We ran PBE+U on NaV2Cr3O8 (Cm, no. 8) and found that its volume is 11.4 Å³/atom.

We ran PBE on AgLiTaNbO6 (R3, no. 146) (+2% uniaxial strain parallel to [0001]) and found that its calculated smallest direct gap is 2.329 eV.

When La2Ru3Fe3Si4 (P2/m, no. 10) (-1% uniaxial strain parallel to [010]) is calculated with PBE, the magnetic moment is 0.35 μB/atom.

When AgCuAl (R3m, no. 160) is calculated with PBEsol, the density of states within about 0.2 eV of the Fermi level is 0.296 states/eV per atom and the mean Fermi velocity is 9.012 10⁵ m/s.

We ran rSCAN on aluminum (I-43d, no. 220) and found that its density of states within about 0.2 eV of the Fermi level is 0.392 states/eV per atom.

When copper(I) sulfide (Cmcm, no. 63) is calculated with r2SCAN+rVV10, the bulk modulus is 62 GPa.

We ran PBE on SnWO5 (Pmn21) and found that its electron effective mass is 0.66 m_e.

We ran PBE on AsNbO4 (Cmmm, no. 65) (remark: doubtful: the gap is so narrow that the bands may be inverted) and found that its electron effective mass is 0.20 m_e.

We ran SevenNet-l3i5+D3(BJ) (machine-learned potential) on Cs4SnPI3 (P-6m2, no. 187) (+1.5% uniaxial strain parallel to [0001]) and found that its energy relative to the unstrained cell is 0.999 meV/atom and its uniaxial stress, positive in tension is 0.388 GPa.

When strontium disilicide (P-3m1, no. 164) is calculated with r²SCAN, the lowest optical phonon at the zone centre (negative if imaginary) is 152.4 cm⁻¹.

When Li2NbBiO6 (R-3, no. 148) (+2.25% biaxial (0001) strain at constant perpendicular cell length) is calculated with PBEsol, the hole mass (harmonic mean over directions) is 2.273 m_e.

When HfZr2TiO8 (P2, no. 3) (P2 ordered phase, 25% dissimilar pairs) is calculated with r²SCAN, the formation energy is -3.68 eV/atom.

When Tl2Ga2Se3Te (P3m1) (-1.2% uniaxial strain along [11-20]) is calculated with PET-MAD-S 1.6+D3(BJ) (machine-learned potential), the volume is 28.4 Å³/atom.

When Sr2Fe2OS2F2 (I4/mmm) (+2% uniaxial strain along [100]) is calculated with PBE, the magnetic moment is 0.87 μB/atom.

We ran PBEsol on CrFeB4 (P-6m2) (-1% uniaxial strain along [1-100]) and found that its volume is 7.7 Å³/atom.

In experiments on HfC (Fm-3m), the density is 12.67 g/cm³ (fcc) and a = 4.64 Å (powder, X-ray diffraction). When NaCl-type hafnium carbide is calculated with LDA, the density is 13.18 g/cm³, the mean distance to the nearest neighbour is 2.290 Å, the lattice constant a is 4.579 Å and the mean distance from the Hf site to its 6 nearest neighbours is 2.290 Å.

We ran WC on TiNbSi2 (Cmmm) (+2.4% biaxial strain in the (001) plane, other dimensions held) and found that its density of states within about 0.2 eV of the Fermi level is 0.538 states/eV per atom.

We ran PBEsol on VNiAu (Imm2, no. 44) and found that its formation energy is -0.12 eV/atom.

We ran PBEsol on a two-dimensional structure of Bi5SbSeTe8 (-2% equibiaxial in-plane strain) and found that its ionization potential is 5.08 eV.

When BiSbSe3 (Cm, no. 8) is calculated with MACE-MPA-0 (machine-learned potential) (remark: doubtful: it includes the strain energy of another functional's geometry), the formation energy is -0.26 eV/atom.

When Ca3AsP (Pm-3m, no. 221) is calculated with r2SCANh, the calculated smallest direct gap is 1.065 eV.

When SnSi2 (I4/mmm, no. 139) is calculated with r²SCAN (remark: doubtful: it includes the strain energy of another functional's geometry), the energy relative to the I-4m2 structure is 430.7 meV/atom.

When Pt3SSe5 (R3, no. 146) (under biaxial strain of -3% in the (0001) plane) is calculated with PBE, the calculated band gap is 0.00 eV.

Experiment gives NbS2 (phase not stated) a formation enthalpy of -356 kJ/mol (298.15 K). When niobium disulfide (I4_1/amd, no. 141) is calculated with MACE-MPA-0 (machine-learned potential), the formation energy is -0.80 eV/atom.